ordered GeS₀.₂₅Se₀.₇₅ in Pm, +1% uniaxial strain along [010] by r²SCAN+rVV10 → volume 23 Å³ per atom
CsAl₅S₈ in C2/m by MACE-MPA-0 (machine-learned potential) → volume 20 Å³ per atom
CsRbOsCl₄Br₂ in I-4m2 by DFT (PBEsol) → volume 29 Å³ per atom
Mg3CdF8 in Cmmm, +1.5% biaxial strain in the (100) plane by PET-OMat-S (machine-learned potential) → volume 13 Å³ per atom
Nb₄PbGaC₂ in P-6m2 by DFT-LDA → volume 15 Å³ per atom
MgBeZn₄S₆ in Cm, -1% uniaxial strain along [100] by PET-OMat-S (machine-learned potential) → volume 20 Å³ per atom
MgV₂O₄ in I4₁/amd, at 10 GPa by DFT (PBEsol) → volume 10 Å³ per atom; vs measured: MgV2O4 (Fd-3m) at ambient pressure: volume 10.66 Å³/atom (diffraction)
Dy₂CuO₄ in I4/mmm by PET-OMat-S (machine-learned potential) → volume 13 Å³ per atom
La2ZnIrO6 in P21/c, at 7.5 GPa by MACE-MPA-0 (machine-learned potential) → volume 12 Å³ per atom
Cu2ZnGeTe4 in Ama2, +0.75% uniaxial strain along [010] by PET-MAD-S 1.6 (machine-learned potential) → volume 27 Å³ per atom
Y₃ZnGa₂ in I4/mmm, +3% biaxial strain in the (001) plane by DFT (r2SCAN) → volume 23 Å³ per atom
HgIn₄Sb₄Te in R3m by MACE-MPA-0 (machine-learned potential) → volume 36 Å³ per atom
CaTe₂O₅ in C2/c by DFT (r2SCAN) → volume 16 Å³ per atom; vs measured: CaTe2O5 (P21/c): volume 16.87 Å³/atom (293 K, diffraction)
Zr₃Ti₃Sn₂Ge in P-62m by hybrid DFT (HSE06) → volume 20 Å³ per atom
zirconium disilicide (ZrSi₂) in P6₂22 by MS-B86bl → volume 17 Å³ per atom; vs measured: ZrSi2 (Cmcm): volume 16.79 Å³/atom (diffraction)
Ba6InBiSb in P-6 by DFT (PBEsol) → volume 42 Å³ per atom
WGe2 in I4/mmm, +2.4% biaxial strain in the (001) plane by LAK → volume 16 Å³ per atom
AgPtCuAl₅ in P4mm, -1.5% uniaxial strain along [001] by SevenNet-l3i5 (machine-learned potential) → volume 15 Å³ per atom
Ga3B4N4P3 in R3m, at 3 GPa by r²SCAN+rVV10 → volume 11 Å³ per atom
MgAu₅Hg₂ in I4/mmm by DFT (PBEsol) → volume 18 Å³ per atom
KLiTlBi in R3m by PET-OMAD-S (machine-learned potential) → volume 32 Å³ per atom
PbNiC₂O₆ in R-3m, at 5 GPa by hybrid DFT (HSE06) → volume 11 Å³ per atom
TaMo₂S₅Te in P3m1 by vdW-DF2 → volume 22 Å³ per atom
LaRu₂Ga in Cmcm by DFT (PBEsol) → volume 19 Å³ per atom
Cd3Be5S4Se4 in P3m1, at 16 GPa by r²SCAN+D4 → volume 16 Å³ per atom
ordered Ba₀.₅Sr₀.₅CuSF in P4mm by vdW-DF2 → volume 20 Å³ per atom
HfIr₂VO₈ in C222 by DFT (PBEsol) → volume 12 Å³ per atom
Fe₇Ni in Pmmm, +2% biaxial strain in the (100) plane by EAM (force field) → volume 12 Å³ per atom
CsCoO₂ in Fd-3m by DFT (r2SCAN) → volume 19 Å³ per atom
VNb₂Mo₄ in R3m by PET-OMAD-S (machine-learned potential) → volume 16 Å³ per atom
zinc sulphide (ZnS) in P6₃mc, +2% biaxial strain in the (0001) plane by PET-OMat-S (machine-learned potential) → volume 21 Å³ per atom; vs measured: unstrained ZnS (4-layer polytype, P63mc): volume 19.81 Å³/atom (diffraction)
Mn₃Pt in P-4m2, +4.5% biaxial strain in the (100) plane by MACE-MPA-0 (machine-learned potential) (remark: doubtful) → volume 14 Å³ per atom; vs measured: unstrained Mn3Pt (Pm-3m): volume 14.08 Å³/atom (diffraction)